Calculated properties

YLaO3 in P3m1, no. 156, under an applied pressure of 10 GPa; PBEsol (remark: without LO-TO splitting); highest zone-center phonon: 521 cm⁻¹
zinc-blende ZnS, (001) biaxial strain, ε = -1.5%; PET-OMat-S (machine-learned potential) (remark: without LO-TO splitting); highest zone-center phonon: 269 cm⁻¹; vs experiment: unstrained ZnS (F-43m): highest zone-centre phonon = 277 cm⁻¹ (Raman scattering at room temperature)
Zn2Mg2SeTe3 in R3m, no. 160; PET-OMAD-S (machine-learned potential) (remark: without LO-TO splitting); highest zone-center phonon: 300 cm⁻¹
cubic perovskite AlYO3; SevenNet-0+D3(BJ) (machine-learned potential) (remark: without LO-TO splitting); highest zone-center phonon: 808 cm⁻¹
HgZn3Te4 in P3m1; PBE+D3 (remark: without LO-TO splitting); highest zone-center phonon: 220 cm⁻¹
Ni2RuScO6 in R3, no. 146; PET-OMat-S (machine-learned potential) (remark: not the ground state; without LO-TO splitting); highest zone-center phonon: 691 cm⁻¹
luzonite Ga3AlAs4; r2SCAN (remark: without LO-TO splitting); highest zone-center phonon: 360 cm⁻¹
WNb in Cmmm, no. 65; SevenNet-l3i5 (machine-learned potential) (remark: without LO-TO splitting); highest zone-center phonon: 182 cm⁻¹
Se in P3121, no. 152; LDA (remark: without LO-TO splitting); highest zone-center phonon: 198 cm⁻¹; vs experiment: Se (trigonal, P3121): highest zone-centre phonon = 233 cm⁻¹ (vibrational spectroscopy)
MoS2, 2D sheet, in-plane uniaxial ε = +1%, ⊥ shortest lattice translation; SevenNet-l3i5 (machine-learned potential) (remark: without LO-TO splitting); highest zone-center phonon: 467 cm⁻¹
TiS2 in P-3m1, no. 164; PBE+D3(BJ) (remark: without LO-TO splitting); highest zone-center phonon: 384 cm⁻¹
MgGeN2 in P3m1, -1.5% uniaxial strain along [0001]; MACE-MPA-0 (machine-learned potential) (remark: without LO-TO splitting); highest zone-center phonon: 795 cm⁻¹